Computed values

Q: What does GGA-PBEsol give for ordered In₀.₇₅Ga₀.₂₅N (space group Pm)?
A: The lowest optical phonon at the zone centre (negative if imaginary) is 84.13 cm⁻¹.

Q: What does GGA-PBEsol give for In2Ga2P3As (space group R3m) (-3% biaxial strain in the (0001) plane)?
A: The volume is 22.3 Å³/atom.

Task: estimate the GGA-PBEsol result for FeRu intermetallic (space group Pm-3m) ((001) biaxial strain, ε∥ = +2%, ε⊥ = 0).
Answer: density of states within about 0.4 eV of the Fermi level 0.999 states/eV per atom, largest spin moment on one atom 2.539 μB, energy relative to the unstrained cell 14.00 meV/atom and mean in-plane stress, positive in tension 9.284 GPa

Task: estimate the PET-MAD-S 1.6 (machine-learned potential) result for antifluorite Li₂O (under biaxial strain of +3.6% in the (110) plane) (remark: without LO-TO splitting).
Answer: highest zone-center phonon 549 cm-1
Experiment gives unstrained Li2O (antifluorite, Fm-3m) a highest zone-centre phonon of 520 cm⁻¹ (powder, Raman spectroscopy).

Q: What does r²SCAN give for the zirconium aluminum carbide Zr₅Al₂C₃ (space group R-3m) (uniaxially strained by -3% along [11-20])?
A: The volume is 16.3 Å³/atom.

Task: estimate the PET-OMat-S (machine-learned potential) result for IrPtCu (space group P3m1).
Answer: shear modulus (Hill average) 96.28 GPa, Young's modulus (Hill average) 253.9 GPa, elastic constant C11 408.4 GPa, elastic constant C12 169.5 GPa, elastic constant C13 152.9 GPa and elastic constant C33 342.8 GPa

Q: What does PET-OMAD-S+D3(BJ) (machine-learned potential) give for ordered Al₀.₅Ga₀.₅N (space group Pmc2₁)?
A: The volume is 10.7 Å³/atom.

Q: What does PET-OMat-S (machine-learned potential) give for the calcium yttrium chromium oxide CaY₂CrO₆ (space group R-3) (under biaxial strain of -2% in the (0001) plane)?
A: The energy relative to the unstrained cell is 10.82 meV/atom and the mean in-plane stress, positive in tension is -6.846 GPa.

Task: estimate the r²SCAN+rVV10 result for the lead bismuth niobium oxide Pb₂BiNbO₆ (space group Pmm2) (pressurized to 2 GPa).
Answer: electron effective mass 0.51 m_e

Task: estimate the GGA-PBE result for TiSiO4 (space group Pnc2) (-1% biaxial strain in the (001) plane).
Answer: lattice constant a 4.709 Å, lattice constant b 4.360 Å, lattice constant c 5.269 Å, density 4.297 g/cm³, mean distance to the nearest neighbour 1.781 Å and shortest distance from Si to its first shell of neighbours 1.726 Å

Q: What does LDA give for a free-standing 2D crystal of SnHgSeTe (under an in-plane biaxial strain of +0.75%) (remark: doubtful)?
A: The ionization potential is 4.78 eV.

Q: What does GGA-PBE give for α-KHF2 (space group I4/mcm) (+1.5% uniaxial strain along [100])?
A: The energy relative to the unstrained cell is 0.172 meV/atom and the uniaxial stress, positive in tension is 0.493 GPa.

Q: What does GGA-PBEsol give for rutile-type CaBr₂ (space group P4₂/mnm) (uniaxially strained by +1% along [110])?
A: The volume is 33.0 Å³/atom.
Experiment gives unstrained CaBr2 (Pnnm) a volume of 32.74 Å³/atom (diffraction).

Q: What does Stillinger-Weber (force field) give for ordered Cd₀.₅Zn₀.₅S₀.₇₅Se₀.₂₅ (space group P3m1)?
A: The elastic constant C44 is 29.35 GPa.

Q: What does PBE+D3(BJ) give for VZr₃SSe₇ (space group P3m1)?
A: The volume is 22.5 Å³/atom.

Task: estimate the GGA-PBE result for the manganese ruthenium indium carbide Mn₃Ru₃In₂C₂ (space group P-4m2) (remark: doubtful: it includes the strain energy of another functional's geometry).
Answer: formation energy 0.03 eV/atom

Q: What does r²SCAN give for HfPd₂ intermetallic (space group I4/mmm) (under biaxial strain of +2.4% in the (001) plane)?
A: The calculated band gap is 0.00 eV.

Q: What does GGA-PBEsol give for ordered Al₀.₂₅Ga₀.₇₅P (space group P-43m) (remark: without LO-TO splitting)?
A: The highest zone-center phonon is 430 cm-1.

Task: estimate the rev-vdW-DF2 result for TiMoTe4 (space group P-6m2) (at 6 GPa).
Answer: calculated band gap 0.00 eV

Q: What does PET-OMat-S (machine-learned potential) give for ZrVN2 (space group P4/mmm)?
A: The bulk modulus is 240 GPa.

Q: What does GGA-PBEsol give for the lutetium scandium tantalum selenide LuScTa₂Se₈ (space group Cm) (remark: doubtful: it includes the strain energy of another functional's geometry)?
A: The formation energy is -0.89 eV/atom.

Task: estimate the r²SCAN result for the cobalt platinum silicide Co₃PtSi₄ (space group R3) (applied [0001]–[1-100] shear of +2.4%).
Answer: density of states within about 0.2 eV of the Fermi level 0.415 states/eV per atom

Q: What does r²SCAN give for InBN₂ (space group P3m1) (remark: doubtful: it includes the strain energy of another functional's geometry)?
A: The formation energy is 0.07 eV/atom.

Task: estimate the PET-OMat-S (machine-learned potential) result for Mn₆Mg₂CN (space group P4/mmm).
Answer: lowest optical phonon at the zone centre (negative if imaginary) 106.6 cm⁻¹